Br3ClHgNa2 (Cm); LDA; V/N: 26.6 Å³ per atom
BiTeF (P63mc), -2% biaxial strain in the (0001) plane; HSE06 (remark: without LO-TO splitting); ω_max(Γ): 230 cm⁻¹
Cl6NS2Sb (Immm), at 2 GPa; PBEsol+D3; lowest optical phonon frequency at Γ (imaginary shown as negative): -33.21 cm⁻¹
Mg4YSc3Ir2 (Amm2), -2.25% biaxial strain in the (010) plane; r²SCAN (remark: doubtful: two programs disagree under PBEsol); c-axis lattice parameter: 20.85 angstrom
B20 nickel monosilicide (P2_13), under uniaxial strain of +2.4% in the [001] direction; PBEsol (remark: without LO-TO splitting); ω_max(Γ): 387 cm⁻¹; vs measured: NiSi (Pnma): highest zone-centre phonon 398 cm⁻¹ (film, Raman scattering at room temperature)
ScLu2TaO7 (Cmcm); SevenNet-l3i5 (machine-learned potential); formation energy from the elements: -3.35 eV atom⁻¹
Co2NbSi2Ta (P-4m2); MACE-MPA-0 (machine-learned potential); elastic stiffness constant C44: 67.95 GPa; Poisson's ratio ν_H in the Hill approximation: 0.341; longitudinal sound speed in the polycrystalline material: 5.997 km s⁻¹; transverse wave speed c_T in a polycrystalline solid: 2.949 km s⁻¹; Debye characteristic temperature from elastic data: 398.2 K
Hf2S2Se4Sn (P3m1); PET-OMAD-S+D3(BJ) (machine-learned potential); bulk modulus: 43 GPa
TaNbSb2O10 (Amm2); PBEsol; formation energy from the elements: -1.94 eV atom⁻¹
Ba3Hf2O9Sn (P-3m1); HSE06; calculated band gap: 5.92 eV
magnesium orthosilicate (Cmc2_1); HSE06; calculated band gap: 6.79 eV; vs measured: Mg2SiO4 (forsterite, Pnma): band gap 8.7 eV (300 K, normal-incidence specular reflectance)
Pd3Sc2Zr (P4/mmm); r2SCAN+SOC; V/N: 18.0 Å³ per atom
AlPSi (P3m1), -1.5% (0001) biaxial strain; rSCAN; elastic strain energy: 6.284 meV per atom; average of the two in-plane principal stresses (tension taken as positive): -3.294 GPa
AlMg4 (Immm); LDA; DOS near E_F (about ±0.2 eV): 0.393 states/eV per atom
titanium diselenide (Pnma); HSE06 (remark: doubtful: it relaxed to a cell whose proportions differ from the given one's by over 8%); calculated minimum direct band gap: 0.423 eV; vs measured: TiSe2 (P-3c1): band gap 0.15 eV (film, 1 layer, 10 K, ARPES)
AlIn3La2Te6 (Cm); LDA; V/N: 32.1 Å³ per atom
magnesium cyanamide (R-3m), under uniaxial strain of -0.5% in the [0001] direction; G0W0+BSE; electron–hole binding energy of the lowest direct excitonic state: 1.371 eV; refractive index at 589 nm including excitonic effects: 1.823
beta-Ga2O3 (C2/m), -3% biaxial strain in the (001) plane; r²SCAN; longest center-to-vertex distance in the Ga coordination polyhedron: 2.031 angstrom; relative change in the (001) interplanar spacing: 2.145 %
wurtzite zinc oxide, under uniaxial strain of +0.5% in the [1-100] direction; r²SCAN; lowest optical phonon frequency at Γ (imaginary shown as negative): 92.03 cm⁻¹; direction-averaged lattice contribution to the thermal conductivity at 300 K: 49.12 W m⁻¹ K⁻¹; κ_ph(300 K) perpendicular to the c axis: 47.59 W m⁻¹ K⁻¹; c-axis κ_lat at 300 K: 52.18 W m⁻¹ K⁻¹; directionally averaged lattice thermal conductivity at 300 K without isotope scattering: 54.56 W m⁻¹ K⁻¹; vs measured: unstrained ZnO (P63mc): thermal conductivity 54 W/(m K) (single crystal, along c, 300 K); unstrained ZnO (hexagonal, P63mc): thermal conductivity 54 W/(m K) (300 K, mean over crystal axes); unstrained ZnO (wurtzite, P63mc): thermal conductivity 60 W/(m K) (in the basal plane)
InIrRuTi (F-43m); mBEEF; formation energy from the elements: -0.61 eV atom⁻¹
Al5Ni4Ti (P4/mmm); PET-OMat-S (machine-learned potential); elastic stiffness constant C44: 119.7 GPa; Poisson's ratio ν_H in the Hill approximation: 0.279; longitudinal sound speed in the polycrystalline material: 6.728 km s⁻¹; transverse wave speed c_T in a polycrystalline solid: 3.727 km s⁻¹; Debye characteristic temperature from elastic data: 527.9 K
Au2GeHgTe4 (I-42m); TPSS (remark: doubtful: it includes the strain energy of another functional's geometry); formation energy from the elements: 0.01 eV atom⁻¹
barium zincate (Cmcm), -1.5% (001) biaxial strain; WC; elastic strain energy: 5.513 meV per atom; average of the two in-plane principal stresses (tension taken as positive): -3.844 GPa
InZn2 (Cmcm); vdW-DF3-opt1; DOS near E_F (about ±0.2 eV): 0.333 states/eV per atom